LDA predicts that CaGa2P2 [P63/mmc] (at 2 GPa) has a volume of 19.6 Å³ per atom.
EAM (force field) predicts that WAg [Pmma, orthorhombic] has a volume of 17.4 Å³ per atom.
In the lab, ZnLi (Fd-3m) shows a volume of 15.14 Å³/atom (diffraction). r2SCAN gives ZnLi [Pm-3m, cubic] a volume of 14.3 Å³ per atom.
PBE predicts that PdAuGe2 [Pmn21, orthorhombic] has a volume of 18.3 Å³ per atom.
PW91 predicts that ordered In0.5Al0.5N [R-3m, rhombohedral] has a volume of 10.7 Å³ per atom.
PBEsol predicts that Ba2FeSnO6 [P4/mmm, tetragonal] has a volume of 13.1 Å³ per atom.
PET-OMAD-S (machine-learned potential) predicts that Ag3Cu3Sn2 [Pmm2] has a volume of 16.1 Å³ per atom.
vdW-DF-C09 gives Ba2HfPbO6 [P4/mmm, tetragonal] a volume of 15.2 Å³ per atom.